Calculated properties

crystal & space group & observed & functional & remark & result \\
\hline
LiMnP$_{3}$O$_{9}$ & P2$_{1}$2$_{1}$2$_{1}$ & - & r2SCAN+U & - & energy above the hull (EAH) 0.0 meV atom⁻¹; density 3.09 g/cm³ \\
ordered Sr$_{0.5}$Ca$_{0.5}$O$_{2}$ & C2 & - & r2SCAN shifted to the HSE06 gap & - & photon energy at which the direct absorption coefficient reaches 1 μm⁻¹ 5.65 eV; theoretical absorption onset relative to the band gap 0.56 eV; photon energy at which the direct absorption coefficient reaches 10 μm⁻¹ 5.84 eV; absorption coefficient at 589 nm from direct transitions 0.00 per μm; ideal solar cell efficiency for a 0.5 μm thick absorber with direct absorption only 0.0 % \\
RhPt2Al4 & R-3m & - & r²SCAN & - & stiffness matrix element C$_{11}$ 309 GPa; stiffness matrix element C$_{12}$ 118 GPa; stiffness matrix element C$_{13}$ 111 GPa; stiffness matrix element C$_{33}$ 302 GPa; stiffness matrix element C$_{44}$ 94.5 GPa; stiffness matrix element C$_{14}$ -1.2 GPa \\
ZrCuGe & Pnma & - & r²SCAN & - & plasma energy ħω_p 3.14 eV; rms electron group velocity at E$_{F}$ 3.89 ×10⁵ m/s; product of resistivity and mean free path 20.1 ×10⁻¹⁶ Ω m²; lowest free-carrier plasma energy 2.70 eV; Drude plasma energy (maximum over directions) 3.77 eV; resistivity × MFP along the best axis 14.2 ×10⁻¹⁶ Ω m² \\
Zr$_{3}$Rh$_{2}$Pd & Cmmm & - & r²SCAN & - & E$_{f}$ -0.72 eV per atom \\
RuPd$_{2}$Pt & P4mm & - & r²SCAN & - & modulus of rigidity 97.6 GPa; Young's modulus of elasticity 257 GPa; Poisson's coefficient ν 0.32; density 14.5 g/cm³; bulk modulus 235 GPa; universal elastic anisotropy (A$_{U}$) 0.23 \\
C$_{12}$H$_{8}$CuN$_{2}$O$_{4}$ & C2/c & - & r2SCAN+rVV10 & - & distance between the nearest hydrogen and carbon atoms 1.08 Å; distance between the nearest carbon and oxygen atoms 1.23 Å; distance between the nearest nitrogen and carbon atoms 1.33 Å; distance between the nearest nitrogen and copper atoms 1.88 Å \\
Cs$_{2}$NdNpO$_{6}$ & Fm-3m & - & r²SCAN & 4f levels left out & energy above the hull (EAH) 54 meV atom⁻¹; density 7.01 g/cm³ \\
Nb$_{6}$Si$_{5}$ & Ibam & - & r²SCAN & - & stiffness matrix element C$_{44}$ 91.2 GPa; stiffness matrix element C$_{55}$ 123 GPa; stiffness matrix element C$_{66}$ 119 GPa \\
CmCl$_{3}$ & P6$_{3}$/m & - & r²SCAN & - & M$_{tot}$ 0.00 μB per formula unit \\
Cu$_{2}$MgSiSe$_{4}$ & I-42m & - & r²SCAN & - & average electron effective mass 0.18 m_e \\
Hf$_{6}$Fe$_{16}$Si$_{7}$ & Fm-3m & - & r²SCAN & metallic, and in good metals electrons carry most of the heat & Pugh's ductility index (B/G) 2.30; speed of sound (longitudinal) 5.21 km s⁻¹; shear sound velocity 2.73 km s⁻¹; average sound speed v$_{avg}$ 3.05 km s⁻¹; θ$_{Debye}$ 384 K; minimum phonon thermal conductivity 1.1 W/m-K \\
Rh$_{2}$Pt$_{8}$Ag & C2/m & - & r²SCAN & - & μ_0M_s 0.29 T; electron spin polarisation at ε$_{F}$ 0.0 % \\
ScMoAl & Amm2 & - & r²SCAN & - & unscreened Drude plasma energy 2.66 eV; minimum unscreened plasma energy over polarizations 1.73 eV; lowest-energy plasmon 16.97 eV; localised surface plasmon Q factor (−ε$_{1}$/ε$_{2}$) for 633 nm light 0.09; solar-weighted absorptance of an optically thick sample 39 %; luminous transmittance T$_{lum}$ for a 10 nm thin film 19 % \\
LaPd$_{3}$O$_{4}$ & Pm-3n & - & r²SCAN & - & stiffness matrix element C$_{11}$ 226 GPa; stiffness matrix element C$_{12}$ 159 GPa; stiffness matrix element C$_{44}$ 55.4 GPa \\
CaVP2O7 & P21/c & - & HSE & - & theoretical smallest valence-to-conduction band separation at the same k-point 4.11 eV \\
C6H4AgN3O3 & P2_1/c & - & r2SCAN+rVV10 & - & electron effective mass along [010] 6.8 m_e; m$_{e}$*[100] 9.1 m_e \\
Ba$_{2}$Sc$_{2}$Bi$_{2}$As & I4/mmm & - & r2SCAN+rVV10 & - & electronic density of states at the Fermi level N(E$_{F}$) 0.87 per eV per atom \\
Nd[B(OH)$_{4}$](SO$_{4}$)·2H$_{2}$O & P2$_{1}$/m & - & HSE & 4f levels left out & theoretical energy band gap 7.44 eV \\
Sr5Bi3O & I4/mcm & - & r2SCAN+rVV10 & - & distance between the nearest strontium and oxygen atoms 2.36 Å; distance between the nearest strontium and bismuth atoms 3.39 Å \\
Mo$_{2}$MnGaN & P4/mmm & - & r²SCAN & - & mean Bader basin volume V$_{Bader}$ of Mo 15.2 Å^3; mean Bader basin volume V$_{Bader}$ of Mn 10.9 Å^3; mean Bader basin volume V$_{Bader}$ of Ga 15.6 Å^3; mean Bader basin volume V$_{Bader}$ of N 8.4 Å^3 \\
Y$_{2}$CoNi$_{3}$ & R-3m & - & r²SCAN & - & mean Bader basin volume V$_{Bader}$ of Y 14.5 Å^3; mean Bader basin volume V$_{Bader}$ of Ni 15.6 Å^3; mean Bader basin volume V$_{Bader}$ of Co 15.4 Å^3 \\
SrYbI$_{4}$ & P2/m & - & HSE & - & theoretical smallest valence-to-conduction band separation at the same k-point 3.07 eV; theoretical E$_{g}$ (with SOC) 2.44 eV; theoretical lowest direct energy gap with spin–orbit effects 2.45 eV \\
ScMgRu & Cmcm & - & r²SCAN & - & plasma energy ħω_p 4.28 eV; rms electron group velocity at E$_{F}$ 5.25 ×10⁵ m/s; product of resistivity and mean free path 15.0 ×10⁻¹⁶ Ω m²; lowest free-carrier plasma energy 3.66 eV; Drude plasma energy (maximum over directions) 4.82 eV; resistivity × MFP along the best axis 12.3 ×10⁻¹⁶ Ω m² \\
C$_{12}$H$_{8}$N$_{4}$S & C2/c & - & r2SCAN+rVV10 & - & mean Bader basin volume V$_{Bader}$ of C 9.8 Å^3; mean Bader basin volume V$_{Bader}$ of H 5.8 Å^3; mean Bader basin volume V$_{Bader}$ of N 15.3 Å^3; mean Bader basin volume V$_{Bader}$ of S 22.5 Å^3 \\
Rb$_{2}$MnCrS$_{4}$ & Fddd & - & r2SCAN+rVV10 & - & stiffness matrix element C$_{11}$ 64.1 GPa; stiffness matrix element C$_{12}$ 12.7 GPa; stiffness matrix element C$_{13}$ 10.0 GPa; stiffness matrix element C$_{22}$ 28.5 GPa; stiffness matrix element C$_{23}$ 13.0 GPa; stiffness matrix element C$_{33}$ 31.8 GPa \\
ErPdSn & Pnma & - & r²SCAN & - & distance between the nearest palladium and tin atoms 2.67 Å; distance between the nearest erbium and palladium atoms 3.07 Å \\
BiNiO$_{3}$ & P2$_{1}$/m & - & r2SCAN+U & - & rate of change of the band gap with pressure -0.8 meV/GPa; theoretical bandgap volume deformation potential α$_{V}$ 0.13 eV; theoretical volume deformation potential of the minimum direct band gap 0.12 eV; logarithmic volume derivative of the magnetic moment 0.13; bulk modulus 149 GPa \\
Hf$_{6}$MoAl & I4/mmm & - & r²SCAN & - & C$_{abs}$/V of a small sphere in water (400–700 nm) 14 μm²/μm³; C$_{abs}$/V of a small sphere in water (700–1350 nm) 4.4 μm²/μm³ \\
TlMo3Se3 & P63/m & band gap = 0 eV (Fe3Te3Tl type, a metal, no gap) & r2SCAN+rVV10 & - & theoretical energy band gap 0.00 eV \\
huntite-type B$_{4}$Fe$_{3}$NdO$_{12}$ & - & ordered moment = 4.89 μB (for Fe, at 1.6 K, by neutron diffraction, on a powder) & HSE & 4f moments left out & maximum magnitude of the atomic-sphere moment μ(Fe) 4.07 Bohr magnetons \\
Cs$_{2}$LiTaSe$_{4}$ & Fddd & - & r2SCAN+rVV10 & - & magnitude of the Li quadrupole coupling constant 0.045 MHz; maximum lithium nuclear quadrupole resonance (NQR) frequency 0.023 MHz; main component V$_{zz}$ of the EFG tensor at Ta -3.51 ×10²¹ V/m²; EFG asymmetry parameter η at the Ta site 0.85; magnitude of the Ta quadrupole coupling constant 269 MHz; maximum tantalum nuclear quadrupole resonance (NQR) frequency 53.2 MHz \\